DFT results

ordered GaP$_{0.75}$As$_{0.25}$ [#6] by GFN1-xTB (tight binding) => V/N 22.8 Å³/atom
Hf3ZrO8 [P-42m], +1% uniaxial strain along [001] by DFT (LDA) => V/N 10.7 Å³/atom
Mn$_{2}$P [#189], NM calculation by DFT-PBEsol => V/N 10.7 Å³/atom [observed: Mn2P (P-62m): volume 12.26 Å³/atom (diffraction)]
HfWO5 [Pm] by DFT-PBEsol => V/N 13.6 Å³/atom